Calculations on monoclinic SnCr$_{2}$Te$_{5}$ [C2/m] with r2SCAN+rVV10 yield a ρ of 6.50 g cm⁻³, an energy above the convex hull of competing phases of 53 meV/atom, a cohesive energy E$_{c}$ of 3.24 eV/atom and a DOS at E$_{F}$ of 0.41 per eV per atom.
With LDA, we obtain for cubic OsTe$_{2}$ [Pa$\bar{3}$] (compare: structure) a volume in the local-density approximation of 21.43 Å³/atom and an E$_{form}$ calculated within the LDA of -0.109 eV/atom. As measured, it has a volume of 21.81 Å³/atom (diffraction).
Calculations on hexagonal Al$_{2}$Ni$_{2}$ScSi [P6/mmm] with r2SCAN (remark: the magnetic order is undecided) yield a net spin moment of 0.02 μB per atom.
With r2SCAN+U, by a search for non-collinear orders, we obtain for orthorhombic V$_{2}$TiO$_{4}$ [Imma] a net magnetisation with non-collinear spins allowed of 0.00 μB per formula unit.